Computed values

Q: What does DFT-LDA give for ScGa2AlN4 (Amm2) (+1.5% uniaxial strain along [100])?
A: The theoretical smallest direct gap is 2.744 eV.

Q: What does DD-RSH-CAM give for Y2SSe2 (#166) (in the Bi2SSe2 lattice)?
A: The theoretical smallest direct gap is 3.445 eV.

Q: What does HSE give for orthorhombic tridymite (SiO2) (C2221) (+1% biaxial strain in the (001) plane)?
A: The theoretical smallest direct gap is 7.350 eV.
In experiments on unstrained SiO2 (P42/mnm), the optical gap is 8.75 eV (single crystal, 290 K, optical absorption threshold).

Q: What does r²SCAN+D3(BJ) give for In3Al2P4Sb (#44)?
A: The theoretical smallest direct gap is 1.073 eV.

Q: What does sX-LDA give for BaSe3 (P-421m) (+3.6% uniaxial strain along [100])?
A: The theoretical smallest direct gap is 1.445 eV.
As measured, unstrained BaSe3 (P-421m) has a smallest direct gap of 1.7 eV (powder, optical absorption edge).

Task: estimate the rSCAN result for CsMg4Sb3 (#123) (under an applied pressure of 2 GPa).
Answer: theoretical smallest direct gap 1.233 eV

Q: What does HSE give for Ga2Al3P3N2 (#160)?
A: The theoretical smallest direct gap is 0.253 eV.

Q: What does HSE give for NaMgZnBO3Br2 (R3)?
A: The theoretical smallest direct gap is 5.366 eV.

Q: What does DD-r²SCANH give for TiAuGa (#216)?
A: The theoretical smallest direct gap is 1.310 eV.

Q: What does r²SCAN0 give for Mg4SSe2Te (#115) ([110] axis strained uniaxially by -0.8%)?
A: The theoretical smallest direct gap is 3.957 eV.

Q: What does GGA-PBEsol give for KTe (#55)?
A: The theoretical smallest direct gap is 0.838 eV.

Q: What does SCAN0 give for LaAlTe2 (#6) ([001] axis strained uniaxially by -3.6%)?
A: The theoretical smallest direct gap is 1.543 eV.

Q: What does AK13 give for K2TlVSe4 (#121) ([001] axis strained uniaxially by -1%)?
A: The theoretical smallest direct gap is 1.903 eV.

Task: estimate the rVV10 result for HfS3 (#11) ([100], [010] shear strain component = +5.4%).
Answer: theoretical smallest direct gap 1.019 eV
Experimentally, HfS3 (monoclinic ZrSe3-type, P21/m) has a smallest direct gap of 2.3 eV (nanostructure, UV-vis-NIR absorption).

Task: estimate the GGA-PBEsol result for Mg4Bi2AsPO12 (#38) (under an applied pressure of 1.5 GPa).
Answer: theoretical smallest direct gap 3.579 eV

Task: estimate the evGW@r²SCAN result for Cu2CdSiS4 (#31) ([010] axis strained uniaxially by -0.75%) (remark: doubtful: the differences between the cells may be largely numerical noise or rounding).
Answer: theoretical smallest direct gap 2.078 eV
In experiments on unstrained Cu2CdSiS4 (orthorhombic, Pmn21), the band gap is 2.45 eV.

Q: What does GW (G0W0@PBEsol) give for RbCuTe (#187) (in the KCuTe lattice)?
A: The theoretical smallest direct gap is 1.633 eV.

Q: What does HSE give for LaGeN2F (#63)?
A: The theoretical smallest direct gap is 2.615 eV.

Q: What does HSE give for Sn4S7Se (#160) (under an applied pressure of 1.5 GPa)?
A: The theoretical smallest direct gap is 1.763 eV.

Q: What does LAK give for ReAlSn (#129)?
A: The theoretical smallest direct gap is 0.974 eV.

Task: estimate the HSE result for CaAg2S2 (#164).
Answer: theoretical smallest direct gap 1.869 eV

Task: estimate the SOGGA11-X result for LiCa4B3N6 (#229).
Answer: theoretical smallest direct gap 6.098 eV

Q: What does r²SCAN give for YAgSe2 (#12) (+1% isotropic strain within the (010) plane)?
A: The theoretical smallest direct gap is 2.120 eV.

Q: What does r²SCAN give for Ca4AsP11 (#1)?
A: The theoretical smallest direct gap is 1.531 eV.

Q: What does DFT-LDA give for MgPbF6 (#148)?
A: The theoretical smallest direct gap is 3.221 eV.

Task: estimate the LMBJ result for Al2CO (#115) (+4.5% isotropic strain within the (001) plane).
Answer: theoretical smallest direct gap 2.806 eV

Task: estimate the HSE06+D3(BJ) result for InSe (#12).
Answer: theoretical smallest direct gap 1.296 eV
As measured, InSe (rhombohedral, R3m) has a smallest direct gap of 1.35 eV.

Q: What does HISS give for Sn3GeSi (#160)?
A: The theoretical smallest direct gap is 0.284 eV.

Q: What does HISS give for W3Se2Te4 (#187) ([0001] axis strained uniaxially by -1.6%)?
A: The theoretical smallest direct gap is 0.561 eV.

Task: estimate the SCAN0 result for YScAlN3 (#156) ([1-100] axis strained uniaxially by +0.8%).
Answer: theoretical smallest direct gap 3.645 eV

Q: What does r²SCAN give for Ba4CaTe5 (#139)?
A: The theoretical smallest direct gap is 1.932 eV.

Task: estimate the DD-RSH-CAM result for orthorhombic SiS2.
Answer: theoretical smallest direct gap 5.537 eV